DFT results

Task: estimate the r²SCAN result for orthorhombic MoMnGe (Pnma, #62).
Answer: V/N 15 A^3/atom

Task: estimate the r²SCAN result for tetragonal tungsten monophosphide (WP) (I4$_{1}$md, #109).
Answer: V/N 14 A^3/atom
Measurements on WP (Pnma) find a volume of 14.39 Å³/atom (diffraction).

Task: estimate the r2SCAN+rVV10 result for orthorhombic Bi$_{2}$WO$_{7}$ (Pca2$_{1}$, #29).
Answer: V/N 14 A^3/atom

Task: estimate the r²SCAN result for rhombohedral ordered Hf$_{0.5}$Zr$_{1.5}$C (R-3m, #166) (non-spin-polarized).
Answer: V/N 17 A^3/atom

Q: What does r2SCAN+U give for monoclinic MgPdV$_{2}$O$_{6}$ (C2/m, #12)?
A: The V/N is 12 A^3/atom.

Q: What does r²SCAN give for W2SiO6 (P-3m1)?
A: The V/N is 13 A^3/atom.

Task: estimate the r²SCAN result for trigonal W$_{3}$SiN$_{5}$ (P-31m, #162).
Answer: V/N 10 A^3/atom

Q: What does HSE06+D3 give for tetragonal ordered Tl$_{2}$Se$_{0.8}$S$_{0.2}$ (P4/n, #85)?
A: The V/N is 29 A^3/atom.

Q: What does r2SCAN+U give for monoclinic Ni$_{2}$Ga$_{2}$O$_{5}$ (P2, #3)?
A: The V/N is 10 A^3/atom.

Task: estimate the r2SCAN+rVV10 result for KrF2 (P212121).
Answer: V/N 20 A^3/atom

Task: estimate the r²SCAN result for monoclinic Y$_{8}$MnFe$_{4}$Sc$_{2}$GaO$_{24}$ (Cc, #9).
Answer: V/N 11 A^3/atom

Task: estimate the r2SCAN+rVV10 result for trigonal RbAgSnBi$_{2}$ (P-3m1, #164).
Answer: V/N 35 A^3/atom

Task: estimate the r²SCAN result for trigonal Ba$_{2}$SmMgN$_{3}$ (P3m1, #156).
Answer: V/N 21 A^3/atom

Task: estimate the r2SCAN+U result for Ti3SiO6 (Cmcm).
Answer: V/N 11 A^3/atom

Task: estimate the r2SCAN+U result for Ca2CrOsO6 (P21/c).
Answer: V/N 11 A^3/atom

Task: estimate the r2SCAN+rVV10 result for monoclinic NbSn$_{2}$Bi (C2, #5).
Answer: V/N 27 A^3/atom

Task: estimate the r²SCAN result for orthorhombic Sr$_{2}$Y$_{2}$CP$_{2}$ (Cmce, #64).
Answer: V/N 25 A^3/atom

Task: estimate the r²SCAN result for cubic aluminium triazide (Al(N$_{3}$)$_{3}$) (Pm-3m, #221).
Answer: V/N 24 A^3/atom

Task: estimate the r2SCAN+rVV10 result for triclinic AlCrGeSe$_{5}$ (P-1, #2).
Answer: V/N 25 A^3/atom

Q: What does r2SCAN+rVV10 give for rhombohedral Th$_{5}$CdAs$_{2}$Se$_{2}$ (R-3m, #166)?
A: The V/N is 27 A^3/atom.

Q: What does r²SCAN give for monoclinic Cu$_{2}$PdGeO$_{5}$ (P2/m, #10)?
A: The V/N is 11 A^3/atom.

Task: estimate the r²SCAN result for rhombohedral HfZr$_{2}$C (R-3m, #166).
Answer: V/N 19 A^3/atom

Q: What does r2SCAN+rVV10 give for Ag4CoS3 (R-3)?
A: The V/N is 17 A^3/atom.

Task: estimate the r²SCAN result for orthorhombic Sr$_{2}$ScO$_{3}$ (Immm, #71).
Answer: V/N 16 A^3/atom

Task: estimate the r2SCAN+U result for orthorhombic Ba$_{2}$FeCrO$_{5}$ (Imma, #74).
Answer: V/N 14 A^3/atom

Q: What does r²SCAN give for SrSiO3 (Pm-3m)?
A: The V/N is 10 A^3/atom.
Measurements on SrSiO3 (C2/c) find a volume of 14.87 Å³/atom (293 K, diffraction).

Q: What does r²SCAN give for tetragonal InW$_{2}$N$_{5}$ (P4$_{2}$/mnm, #136)?
A: The V/N is 15 A^3/atom.

Task: estimate the r²SCAN result for AuIrO4 (C2/c).
Answer: V/N 12 A^3/atom

Task: estimate the r²SCAN result for Co7Ge (Pm-3).
Answer: V/N 11 A^3/atom

Task: estimate the r2SCAN+rVV10 result for orthorhombic Sc$_{3}$Si$_{4}$Bi$_{3}$ (Pmmm, #47).
Answer: V/N 21 A^3/atom

Task: estimate the r²SCAN result for ScAlTiO5 (P21/c).
Answer: V/N 10 A^3/atom

Q: What does r2SCAN+rVV10 give for rhombohedral CaZrN$_{2}$ (R-3m, #166)?
A: The V/N is 13 A^3/atom.